DFT-PBEsol predicts that O8U3 in P-31m has a V/N of 13.3 A^3/atom. As measured, O8U3 (P-31m) has a volume of 15.12 Å³/atom (diffraction).

r²SCAN+rVV10 gives C3CoN2PSr3 in Pm (remark: doubtful: the cell and its end members may not have kept one structure) an E_mix (ref. Sr3CoC3N3 and Sr3CoC3P3, both P63/m) of 11.75 meV atom⁻¹.

DFT-r2SCAN gives Sc substituting for Zn (site 2 of 2) in Zn3Ta2O8 in C2/c (1 in 6) (remark: doubtful: the result may have an error that comes from the set-up or the analysis) a maximum spin magnetic moment on a single atom of 0.237 μB.

DFT-r2SCAN gives Ga replacing Ca in pyrochlore Ca2O7Ta2 (1 in 8) an energy of substitution of 4.93 eV.

DFT-HSE06 predicts that the GaGeY (11-20) surface in P3m1 (4.1 Å film) has a workfunction of 4.25 eV.

DFT (LDA) predicts that Pt2S3Se5Ti2 in Pm has an electronic DOS in a window of about ±0.4 eV centered on the Fermi energy of 0.281 states/eV per atom.

GFN1-xTB (tight binding) gives Ga3In4N7 in I-4m2 an elastic stiffness coefficient c44 of 45.71 GPa, an isotropic Poisson ratio (VRH) of 0.310 and a Vickers hardness (empirical model) of 5.653 GPa.

HISS predicts that neutral Co on the Ir site in CoIrTa4 in P4/mcc (24-atom cell) has an electronic DOS in a window of about ±0.4 eV centered on the Fermi energy of 0.627 states/eV per atom.

DFT-PBEsol gives the AgCuInPd2 (11-20) surface in R3m (7.2 Å film) a workfunction of 4.41 eV.

DFT-PBEsol gives the RbS4TlY2 (11-20) surface in P-6m2 (4.0 Å film) a theoretical band-gap energy of 2.71 eV.

DFT-r2SCAN gives a neutral C interstitial in SrScPt2In in I-4m2 (25-atom cell) an electronic DOS in a window of about ±0.4 eV centered on the Fermi energy of 0.524 states/eV per atom.

r²SCAN+D3(BJ) gives Nb substituting for W (7-fold site) in MoW2O8 in Amm2 (1 in 6) an energy of substitution of -2.40 eV.

DFT-PBEsol gives a neutral N-site vacancy (next to 1 Ga and 3 Si) in Ga2N8Si3Zn3 in Cmm2 (32-atom cell) a theoretical gap between the highest occupied and lowest unoccupied levels of 0.000 eV.

WC predicts that the (100) surface of LiAgSO4 in I-4 (12.7 Å film) has a theoretical band-gap energy of 2.85 eV.

DFT (LDA) gives I3Ni in R-3 a spin polarization near EF of 64.99 % and a maximum spin magnetic moment on a single atom of 0.568 μB.

DFT-HSE06 predicts that the (101) surface of Au5Ag4Ge in P4/mmm (11.4 Å film) has a theoretical band-gap energy of 0.00 eV.